| compound | symmetry | case | lab value | functional | remark | calculated least direct gap [eV] |
|---|---|---|---|---|---|---|
| TlAsS2 | P21/c | - | band gap 1.8 eV (lorandite) | PBE0 | - | 3.18 |
| claudetite (arsenic(III) oxide) | - | - | band gap 4.0 eV (monoclinic) | r2SCANh | - | 5.32 |
| osmium diantimonide (OsSb2) | Pnnm | at the r2SCAN geometry | - | CAM-B3LYP | - | 3.88 |
| iridium disulfide (IrS2) | Pnma | at the r2SCAN geometry | optical gap 0.9 eV (orthorhombic, polycrystal, p-type) | evGW0 | - | 1.16 |
| wolframite indium tantalate | P2/c | - | - | DFT (PBEsol) | - | 3.83 |
| Na2ZnGe2Se6 | I4/mcm | on the r2SCAN+rVV10 structure | - | G0W0 from r2SCAN | - | 2.97 |
| PbCl2-type thorium disulfide | Pnma | - | - | r2SCANh | - | 1.95 |
| CsSc(SeO3)2 | Pnma | - | optical gap 5.2 eV (298 K, UV-vis diffuse reflectance) | HSEsol | - | 5.89 |
| indium(I) iodide (InI) | Cmcm | geometry optimized at the r²SCAN+rVV10 level | - | G0W0 from PBE | - | 1.92 |
| α-indium(I) chloride | P213 | geometry optimized at the r²SCAN+rVV10 level | - | CAM-B3LYP | - | 5.27 |
| PdK2Se10 | Pbam | geometry optimized at the r²SCAN+rVV10 level | - | HSE06 hybrid DFT | - | 1.61 |
| AgBiP2Se6 | R-3 | on the r2SCAN+rVV10 structure | smallest direct gap 1.67 eV (at 20 K, by thermoreflectance, on a thin flake) | B3LYP | it relaxed far from the starting structure | 2.41 |
| cobalt gallate (CoGa2O4) | Imma | DFT+U geometry obtained with the r2SCAN functional | - | r2SCANh | - | 2.06 |
| chalcopyrite copper aluminum diselenide | - | - | band gap 2.7 eV (chalcopyrite, 298 K) | revPBE+D3 | - | 1.22 |
| rhombohedral tetracesium lead hexabromide | - | - | optical gap 3.94 eV (single crystal, 295 K, optical absorption) | PBE0 | - | 5.49 |
| Ga2BaGe2O8 | P21/c | - | - | r2SCAN meta-GGA | - | 4.12 |
| titanite-type CaSi2O5 | C2/c | - | - | r2SCAN+rVV10 | - | 6.07 |
| orthorhombic praseodymium scandate | - | - | band gap 4.74 eV | DFT (PBEsol) | 4f levels left out | 4.34 |
| In3AgK2Se6 | C2/c | - | - | revPBE+D3 | - | 1.26 |
| manganese phosphorus triselenide (MnPSe3) | R-3 | geometry optimized at the r²SCAN+rVV10 level | band gap 2.27 eV (rhombohedral van der Waals layered, optical absorption) | CAM-B3LYP | - | 5.26 |
| KNbO3 | Pm-3m | - | - | rVV10 | - | 2.19 |
| LaCsP4O12 | P21 | - | - | HSEsol | - | 7.24 |
| sillenite-type bismuth silicon oxide | - | - | - | BLYP | - | 2.66 |
| zirconium triiodide (ZrI3) | Pmmn | - | - | vdW-DF2 | - | 0.35 |